| crystal | symmetry | case | experimental value | theory | result |
|---|---|---|---|---|---|
| trigonal Sc₃GaO₆ (scandium gallium oxide) | P-3m1 | cell parameters taken from Sc₃InO₆ | - | HSE06 | theoretical direct band gap 3.599 eV |
| tetragonal Cs₂MgH₄ (cesium magnesium hydride) | I4/mmm | under biaxial strain of +2.4% in the (100) plane, other dimensions fixed | - | HSE06 | theoretical direct band gap 4.137 eV |
| orthorhombic In₄S₄TeSe | Imm2 | applied [010]–[001] shear of +3% | - | LDA | theoretical direct band gap 1.374 eV |
| monoclinic SrCaBi₄O₈ (strontium calcium bismuth oxide) | Cm | (100) biaxial strain, ε = +1.2% | - | HSE06+D3(BJ) | theoretical direct band gap 3.851 eV |
| rhombohedral Te₂Se | R3m | (0001) biaxial strain, ε = -2.4% | - | MN15 | theoretical direct band gap 2.068 eV |
| AgAlO2 | Pna21 | - | - | evGW@r2SCAN | theoretical direct band gap 3.429 eV |
| monoclinic Au₂CsCl₂I | P2₁/m | - | - | evGW@r2SCAN | theoretical direct band gap 2.621 eV |
| rock-salt MgSe | Fm-3m | +2.4% uniaxial strain along [001] | unstrained MgSe (zinc blende, F-43m): band gap = 4.05 eV (300 K) | r2SCAN+D3(BJ) | theoretical direct band gap 3.401 eV |
| triclinic Mo₃WO₁₂ (molybdenum tungsten oxide) | P1 | (001) biaxial strain, ε = -3% | - | HSE06 | theoretical direct band gap 2.918 eV; strain energy per atom 5.726 meV atom⁻¹; mean in-plane stress (negative in compression) -2.417 GPa |
| Rb2OsO2F4 | C2/m | - | - | PBEsol | theoretical direct band gap 1.191 eV |
| orthorhombic BiIn₂SbS₆ | Pmn2₁ | under biaxial strain of +1.5% in the (100) plane, other dimensions fixed | - | PBEsol+D3(BJ) | theoretical direct band gap 1.605 eV |
| monoclinic CaZnP (calcium zinc phosphide) | C2/m | +3% uniaxial deformation along [010] | - | GW (G0W0@r2SCAN) | theoretical direct band gap 1.380 eV |
| cubic Cs₂NaRhCl₆ (cesium sodium rhodium chloride) | Fm-3m | - | - | HSE06 | theoretical direct band gap 3.063 eV |
| monoclinic Ca₂Pb₂IBr₇ | Cm | - | - | r2SCAN+rVV10 | theoretical direct band gap 3.591 eV |
| monoclinic Ge₃SSe₂ | C2/m | - | - | HISS+SOC | theoretical direct band gap 0.325 eV |
| cubic Rb₄ClBr₃ | Pm-3m | +1.2% uniaxial deformation along [110] | - | DD-RSH-CAM | theoretical direct band gap 7.867 eV |
| LiZn2ScSe4 | I-42m | on the lattice of LiZn2GaSe4 | - | optB88-vdW | theoretical direct band gap 2.191 eV |
| rhombohedral BNT | R3 | cell parameters taken from NaBiHf₂O₆ | unstrained Na0.5Bi0.5TiO3 (alloy, R3c): optical gap = 3.03 eV (ceramic, direct-gap Tauc extrapolation, UV-visible Tauc plot) | r²SCAN | theoretical direct band gap 3.200 eV |
| Sr4SnTe5 | I4/mmm | +1.5% uniaxial strain along [001] | - | GW (G0W0@PBE) | theoretical direct band gap 1.214 eV |
| trigonal Ca₂H₃Br | P-3m1 | - | - | SOGGA | theoretical direct band gap 1.576 eV |
| Ca2Sb2O7 | P-1 | - | - | HSE06 | theoretical direct band gap 4.127 eV |
| orthorhombic Mg₃ZnO₄ (magnesium zinc oxide) | Pmmm | - | - | r²SCAN | theoretical direct band gap 4.308 eV |
| HfSeTe | P3m1 | - | - | HSE06 | theoretical direct band gap 1.317 eV |
| monoclinic ZnMgPoTe | Cc | - | - | HSE06 | theoretical direct band gap 1.875 eV |
| rhombohedral HgCd₄S₃Te₂ | R3m | - | - | HISS | theoretical direct band gap 0.650 eV; hole effective mass (harmonic mean over directions) 0.302 m_e |
| rhombohedral LaAlO3 | R-3c | +2% uniaxial strain along [11-20], other dimensions held | unstrained LaAlO3 (R-3c): band gap = 5.6 eV (single crystal, optical measurement) | HSE06 | theoretical direct band gap 5.106 eV |
| tetragonal CdZn₃O₄ (cadmium zinc oxide) | P-4m2 | - | CdZn3O4 (alloy, P63mc): band gap = 2.46 eV (film, near-band-edge luminescence) | LDA | theoretical direct band gap 0.215 eV |
| orthorhombic zinc metasilicate | Amm2 | - | - | vdW-DF-cx | theoretical direct band gap 3.145 eV |
| monoclinic sodium metaantimonite | C2/c | - | - | DD-RSH-CAM | theoretical direct band gap 3.327 eV |
| monoclinic methane | C2/c | at p = 4 GPa | - | HISS | theoretical direct band gap 10.59 eV |
| monoclinic strontium dialuminate | C2/c | - | SrAl4O7 (C2/c): optical gap = 5.11 eV (powder, doped with 15% Dy3+, combustion synthesis, UV absorption) | PBEsol | theoretical direct band gap 3.810 eV |
| rhombohedral Ba₂TeI₂ | R-3m | - | - | GLLB-SC | theoretical direct band gap 5.077 eV |